First-principles data

Task: estimate the DFT (PBEsol) result for In2AlP2Sb in Imm2 (+2% strain applied along the [001] axis).
Answer: mean atomic volume 26.6 Å3/atom

Task: estimate the HSE06@PBE result for In5AlP6 in Cm (-2% strain applied along the [001] axis).
Answer: calculated smallest direct gap 1.662 eV

Q: What does rVV10 give for AsBi3 in Cm?
A: The lowest Γ-point phonon frequency excluding acoustic modes (imaginary reported as negative) is 29.77 cm^-1.

Q: What does DFT (PBE) give for MoRuN2 in C2/c?
A: The calculated energy band gap is 0.00 eV.

Task: estimate the rev-vdW-DF2 result for zinc-blende hafnium carbide in F-43m (+1.2% strain applied along the [111] axis).
Answer: mean atomic volume 15.6 Å3/atom

Q: What does PET-OMat-S (machine-learned potential) give for rock-salt yttrium monotelluride?
A: The incompressibility is 60 GPa.
Experimentally, it has a bulk modulus of 67 GPa (powder, high-pressure energy-dispersive XRD).

Q: What does DFT (PBEsol) give for LiZn4PBi2 in P4/mmm?
A: The length of lattice vector a is 4.274 Å, the lattice parameter c is 11.60 Å, the volumetric mass density is 5.622 g/cm^3, the average distance from each atom to its closest neighbor is 2.613 Å, the smallest first-neighbour distance of zinc is 2.552 Å and the longest center-to-vertex distance in the Zn coordination polyhedron is 3.022 Å.

Task: estimate the DFT (PBEsol) result for bismuth antimonide in P2/m.
Answer: smallest first-neighbour distance of antimony 2.925 Å and longest center-to-vertex distance in the Sb coordination polyhedron 3.503 Å

Task: estimate the DFT (PBEsol) result for GeV3C3Sn in Pmm2.
Answer: mean atomic volume 14.3 Å3/atom

Task: estimate the SevenNet-l3i5 (machine-learned potential) result for 1:2 ordered perovskite barium magnesium niobate (-2.4% strain applied along the [0001] axis).
Answer: mean atomic volume 14.1 Å3/atom
Experiment gives unstrained Ba3MgNb2O9 (P-3m1) a volume of 13.65 Å³/atom (diffraction).

Task: estimate the DFT (PBE) result for epsilon-silver vanadium oxide in C2/m.
Answer: length of lattice vector a 15.60 Å, b lattice parameter 3.556 Å, lattice parameter c 9.573 Å, volumetric mass density 4.645 g/cm^3, average distance from each atom to its closest neighbor 1.793 Å and cell angle beta (conventional cell) 126.7 degrees
As measured, Ag2V4O11 (C2/m) has a = 15.48, b = 3.582, c = 9.537 Å (on the paper's own axes).

Q: What does DFT (PBE) give for RhRuZn2 in Fm-3m?
A: The elastic stiffness c12 is 159.4 GPa, the elastic stiffness c44 is 110.9 GPa, the largest single-site spin moment (m_max) is 0.568 μ_B, the Hill-averaged Poisson ratio is 0.344, the polycrystalline longitudinal sound velocity is 5.059 km s⁻¹ and the v_t (polycrystal) is 2.468 km s⁻¹.